First-principles data

Formula; Space group; System; Method; Remark; Result; expt.
monoclinic zinc tungsten oxide; -; temperature: 300; Boltzmann equation in the hybrid HSE06; -; "average lattice thermal conductivity at 300 K from the Boltzmann transport equation (HSE06) 3.65 W/m-K; phonon thermal conductivity κ_ph in the direction where it is lowest, from the Boltzmann equation with HSE06 at 300 K 1.94 W/m-K; lattice thermal conductivity anisotropy ratio κ_max/κ_min at 300 K (BTE, HSE06) 2.85; avg. phonon linewidth/frequency (300 K, BTE, HSE06) 2.90 %; HSE06 BTE fraction of phonon thermal conductivity arising from intermode tunneling at 300 K 10.00 %"; thermal conductivity = 3.17 W/(m K) (along b, 300 K, steady-state longitudinal heat flow)
scheelite-type strontium molybdate(VI); I4₁/a; temperature: 300; Boltzmann equation in the hybrid HSE06; -; "average lattice thermal conductivity at 300 K from the Boltzmann transport equation (HSE06) 3.04 W/m-K; phonon thermal conductivity κ_ph in the direction where it is lowest, from the Boltzmann equation with HSE06 at 300 K 2.75 W/m-K; lattice thermal conductivity anisotropy ratio κ_max/κ_min at 300 K (BTE, HSE06) 1.16; avg. phonon linewidth/frequency (300 K, BTE, HSE06) 2.26 %; HSE06 BTE fraction of phonon thermal conductivity arising from intermode tunneling at 300 K 9.43 %"; thermal conductivity = 4.2 W/(m K) (in the basal plane, 300 K)
Sr2CuTeO6; I4/m; temperature: 300; Boltzmann equation in the hybrid HSE06; without scattering by spins; "average lattice thermal conductivity at 300 K from the Boltzmann transport equation (HSE06) 2.08 W/m-K; phonon thermal conductivity κ_ph in the direction where it is lowest, from the Boltzmann equation with HSE06 at 300 K 1.76 W/m-K; lattice thermal conductivity anisotropy ratio κ_max/κ_min at 300 K (BTE, HSE06) 1.28"; -
Al₂Ga₂Sb₂O₉; Pbam; temperature: 300; Boltzmann equation in the hybrid HSE06; -; "average lattice thermal conductivity at 300 K from the Boltzmann transport equation (HSE06) 4.87 W/m-K; phonon thermal conductivity κ_ph in the direction where it is lowest, from the Boltzmann equation with HSE06 at 300 K 3.80 W/m-K; lattice thermal conductivity anisotropy ratio κ_max/κ_min at 300 K (BTE, HSE06) 1.68; avg. phonon linewidth/frequency (300 K, BTE, HSE06) 2.87 %; HSE06 BTE fraction of phonon thermal conductivity arising from intermode tunneling at 300 K 9.18 %"; -
MgZn2Te3; Cc; temperature: 300; Boltzmann equation in the hybrid HSE06; -; "average lattice thermal conductivity at 300 K from the Boltzmann transport equation (HSE06) 12.10 W/m-K; phonon thermal conductivity κ_ph in the direction where it is lowest, from the Boltzmann equation with HSE06 at 300 K 11.70 W/m-K; lattice thermal conductivity anisotropy ratio κ_max/κ_min at 300 K (BTE, HSE06) 1.10; avg. phonon linewidth/frequency (300 K, BTE, HSE06) 0.99 %"; -
SnZn₂GeP₄; I4̄; temperature: 300, grain: 2; Boltzmann equation in the hybrid HSE06; -; "average lattice thermal conductivity at 300 K from the Boltzmann transport equation (HSE06) 33.00 W/m-K; phonon thermal conductivity κ_ph in the direction where it is lowest, from the Boltzmann equation with HSE06 at 300 K 33.00 W/m-K; lattice thermal conductivity anisotropy ratio κ_max/κ_min at 300 K (BTE, HSE06) 1.00; avg. phonon linewidth/frequency (300 K, BTE, HSE06) 0.64 %; HSE06 BTE fraction of phonon thermal conductivity arising from intermode tunneling at 300 K 0.24 %; orientationally averaged lattice thermal conductivity κ_lat with grain-boundary scattering (d = 2 nm, T = 300 K, HSE06-BTE) 0.847 W/m-K"; -
thortveitite (Sc2Si2O7); C2/m; temperature: 300; Boltzmann equation in the hybrid HSE06; -; "average lattice thermal conductivity at 300 K from the Boltzmann transport equation (HSE06) 10.49 W/m-K; phonon thermal conductivity κ_ph in the direction where it is lowest, from the Boltzmann equation with HSE06 at 300 K 9.64 W/m-K; lattice thermal conductivity anisotropy ratio κ_max/κ_min at 300 K (BTE, HSE06) 1.21; avg. phonon linewidth/frequency (300 K, BTE, HSE06) 1.65 %; HSE06 BTE fraction of phonon thermal conductivity arising from intermode tunneling at 300 K 3.93 %"; thermal conductivity = 9.3 W/(m K) (polycrystal, 295 K, steady-state thermoreflectance)
Cd₄Ge₂O₁₀; Imm2; temperature: 300; Boltzmann equation in the hybrid HSE06; -; "average lattice thermal conductivity at 300 K from the Boltzmann transport equation (HSE06) 2.57 W/m-K; phonon thermal conductivity κ_ph in the direction where it is lowest, from the Boltzmann equation with HSE06 at 300 K 2.37 W/m-K; lattice thermal conductivity anisotropy ratio κ_max/κ_min at 300 K (BTE, HSE06) 1.18; avg. phonon linewidth/frequency (300 K, BTE, HSE06) 4.11 %; HSE06 BTE fraction of phonon thermal conductivity arising from intermode tunneling at 300 K 8.71 %"; -